Calculated properties

crystal & symmetry & case & method & remark & result & experiment \\
\hline
rutile molybdenum dioxide & - & - & DFT (LDA) & doubtful & electronic density of states near the Fermi level (within about 0.2 eV) 1.223 states/eV per atom & - \\
hafnium rhodium germanide HfRhGe & P$\bar{6}$2m & -1% uniaxial strain along [0001] & DFT (r2SCAN) & - & electronic density of states near the Fermi level (within about 0.2 eV) 0.608 states/eV per atom; E$_{strained}$ − E$_{unstrained}$ 0.635 meV per atom; longitudinal stress in uniaxial tension (+) or compression (−) -1.306 GPa & - \\
titanium niobium vanadium nitride Ti$_2$NbVN$_4$ & C2/m & +0.8% biaxial strain in the (100) plane & DFT (r2SCAN) & - & electronic density of states near the Fermi level (within about 0.2 eV) 0.450 states/eV per atom; E$_{strained}$ − E$_{unstrained}$ 1.801 meV per atom; mean biaxial stress (tension positive) 3.954 GPa & - \\
tantalum tin selenide TaSnSe$_4$ & - & freestanding sheet, +3% uniaxial strain along a shortest lattice vector, other dimensions held & DFT-PBE & - & electronic density of states near the Fermi level (within about 0.2 eV) 0.448 states/eV per atom; E$_{strained}$ − E$_{unstrained}$ 5.771 meV per atom; uniaxial membrane stress (negative in compression) 1.386 N/m & - \\
manganese platinum antimonide MnPtSb & F$\bar{4}$3m & - & vdW-DF-cx & - & electronic density of states near the Fermi level (within about 0.2 eV) 0.286 states/eV per atom; mean Fermi speed 7.389 10⁵ m/s; DOS spin polarization near E$_F$ 71.16 %; max. atomic spin moment m$_s$ 3.876 μB & ordered moment 4.02 μB (for Mn, XMCD sum rules) \\
titanium platinum silicide Ti$_3$PtSi$_4$ & Pm & +1.5% biaxial strain in the (010) plane, other dimensions held & DFT-PBE & - & electronic density of states near the Fermi level (within about 0.2 eV) 0.651 states/eV per atom; E$_{strained}$ − E$_{unstrained}$ 5.816 meV per atom; mean biaxial stress (tension positive) 4.252 GPa & - \\
GaBNP & P3m1 & at 2 GPa & r2SCAN+rVV10 & - & electronic density of states near the Fermi level (within about 0.2 eV) 0.136 states/eV per atom & - \\
vanadium dioxide (VO$_2$) & P4$_2$/mnm & on the lattice of TaO2 & DFT-PBE & - & electronic density of states near the Fermi level (within about 0.2 eV) 0.591 states/eV per atom; DOS spin polarization near E$_F$ 99.87 %; max. atomic spin moment m$_s$ 1.276 μB & - \\
In$_4$SbBi$_3$ & Amm2 & +0.8% uniaxial strain along [010] & DFT-PBEsol & - & electronic density of states near the Fermi level (within about 0.2 eV) 0.296 states/eV per atom; E$_{strained}$ − E$_{unstrained}$ 0.194 meV per atom; longitudinal stress in uniaxial tension (+) or compression (−) 0.268 GPa & - \\
D022 MoAl$_3$ & - & -0.8% uniaxial strain along [110] & DFT (r2SCAN) & - & electronic density of states near the Fermi level (within about 0.2 eV) 0.647 states/eV per atom; mean Fermi speed 3.783 10⁵ m/s; E$_{strained}$ − E$_{unstrained}$ 0.992 meV per atom; longitudinal stress in uniaxial tension (+) or compression (−) -2.545 GPa & - \\
BaTi2SnS6 & P4/mmm & - & DFT (LDA) & - & electronic density of states near the Fermi level (within about 0.2 eV) 0.294 states/eV per atom & - \\
yttrium nickel borocarbide (YNi$_2$B$_2$C) & I4/mmm & - & DFT (r2SCAN) & - & electronic density of states near the Fermi level (within about 0.2 eV) 0.492 states/eV per atom & - \\